First-principles data

With G₀W₀@PBE, we obtain for demicheleite-(Br) (BiSBr) in Pnma (start: PBE) a least direct gap by G0W0 from PBE of 2.81 eV and an excess of the least direct gap over the band gap by G0W0 from PBE of 0.16 eV. Experimentally, BiSBr (Pnma) has a smallest direct gap of 2.25 eV (nanostructure, optical absorption).